{"formula": "2H-WSSe", "sg": "P63mc", "case": "+1% biaxial strain in the (0001) plane", "xc": "r²SCAN+D3(BJ)", "remark": "without LO-TO splitting", "highest zone-center phonon [cm⁻¹]": 419, "observed": "WSSe (P3m1): highest zone-centre phonon 422 cm⁻¹ (film, 1 layer, 10 K, Raman)"}
{"formula": "orthorhombic TiW", "sg": "Cmmm, no. 65", "case": "uniaxially strained by -1.5% along [010]", "xc": "DFT (PBE)", "remark": "without LO-TO splitting", "highest zone-center phonon [cm⁻¹]": 232}
{"formula": "rhombohedral Y3In2N5", "sg": "R-3m, no. 166", "xc": "MACE-MPA-0 (machine-learned potential)", "remark": "without LO-TO splitting", "highest zone-center phonon [cm⁻¹]": 499}
{"formula": "rhombohedral ordered GaSb0.2As0.8", "sg": "R3m, no. 160", "xc": "PET-OMat-S (machine-learned potential)", "remark": "without LO-TO splitting", "highest zone-center phonon [cm⁻¹]": 254}